Computed values

| Compound | Symmetry | Method | Result | observed |
|---|---|---|---|---|
| LaScTaNbO8 | C2 | MACE-MPA-0 (machine-learned potential) | shear modulus (Hill average) 32.21 GPa; Young's modulus (Hill average) 89.63 GPa; highest zone-centre vibration of the computed cell 769.7 cm⁻¹; energy of mixing from LaScNb2O8 and LaScTa2O8 in the C2 structure 1.216 meV/atom; Poisson's ratio (Hill average) 0.391; longitudinal speed of sound in a polycrystal 5.333 km/s | - |
| In2S3 | R-3c | WC | shear modulus (Hill average) 23.84 GPa; Young's modulus (Hill average) 64.89 GPa; elastic constant C11 124.7 GPa; elastic constant C12 72.24 GPa; elastic constant C13 52.36 GPa; elastic constant C33 105.3 GPa | - |
| Co | Fm-3m | MEAM (force field) | shear modulus (Hill average) 88.48 GPa; Young's modulus (Hill average) 230.6 GPa; elastic constant C11 279.9 GPa; elastic constant C12 152.3 GPa; elastic constant C44 110.2 GPa; Poisson's ratio (Hill average) 0.303 | Young's modulus = 199.7 GPa (β (fcc), 298 K), C11 = 225 GPa (298 K), C12 = 160 GPa (298 K), C44 = 92 GPa (298 K), Poisson's ratio = 0.337 (β (fcc), 298 K); Co (P63/mmc): shear modulus = 79.3 GPa |
| TiNbO4 | Pc | PET-OMat-S (machine-learned potential) | shear modulus (Hill average) 88.10 GPa; Young's modulus (Hill average) 230.1 GPa; highest zone-centre vibration of the computed cell 631.2 cm⁻¹; Poisson's ratio (Hill average) 0.306; longitudinal speed of sound in a polycrystal 8.018 km/s; transverse speed of sound in a polycrystal 4.241 km/s | - |